DFT results

## Mn2In2O7 (Fd-3m)
DFT-HSE06 results
computed least direct gap: 3.13 eV

## BaGeSi5N8 (Pmn2_1)
DFT-HSE06 results
computed least direct gap: 4.85 eV
computed band gap with spin-orbit coupling: 4.61 eV
density: 4.18 g/cm³
energy above competing phases: 18 meV/atom

## W3TeSe5 (Cm)
DFT-HSE06 results
computed least direct gap: 1.64 eV

## BaBiO3 (barium bismuthate) (Pnnm)
DFT-HSE06 results
computed least direct gap: 1.70 eV

## CsSnF3 (cesium tin fluoride) (R3m)
DFT-HSE06 results
computed least direct gap: 4.26 eV

## rhombohedral potassium niobate (R3m)
DFT-HSE06 results
computed least direct gap: 4.62 eV

## AlBe2HgCuTe5 (C222)
DFT-HSE06 results
computed least direct gap: 1.96 eV
computed band gap with spin-orbit coupling: 1.67 eV

## Ca8Ga12O25(O2) (R3m)
DFT-HSE06 results
computed least direct gap: 4.50 eV
computed band gap with spin-orbit coupling: 4.46 eV
density: 3.57 g/cm³
energy above competing phases: 31 meV/atom

## Ca4Ge2S3 (P-3m1)
DFT-HSE06 results
computed least direct gap: 1.19 eV
computed band gap with spin-orbit coupling: 0.80 eV

## CuKRbP (P2_1/m)
DFT-HSE06 results
computed least direct gap: 1.86 eV
computed band gap with spin-orbit coupling: 1.85 eV

## CdZnO(OH)F (R-3m)
HSE06+D3 results
computed least direct gap: 3.08 eV
computed band gap with spin-orbit coupling: 3.07 eV
density: 6.01 g/cm³
energy above competing phases: 152 meV/atom

## ScCoO3 perovskite
DFT-HSE06 results
computed least direct gap: 3.42 eV

## beta-antimony tribromide
DFT-HSE06 results
computed least direct gap: 4.10 eV
computed band gap with spin-orbit coupling: 3.72 eV

## H2Si2O3 (hydrogen silsesquioxane) (R-3)
DFT-HSE06 results
computed least direct gap: 8.23 eV

## In4GaAs5 (R3m)
DFT-HSE06 results
computed least direct gap: 0.36 eV
computed band gap with spin-orbit coupling: 0.23 eV
experimental value: Ga0.2In0.8As (alloy, F-43m): band gap = 0.51 eV (film, 300 K, direct, epitaxial single crystal on (100) GaAs, n = 1e17 to 1e18 cm-3, electroreflectance); In0.8Ga0.2As (alloy, zinc blende, F-43m): band gap = 0.51 eV (film, 300 K, photoluminescence)

## KTbS2 (R-3m)
DFT-HSE06 results
remark: 4f levels left out
computed least direct gap: 3.95 eV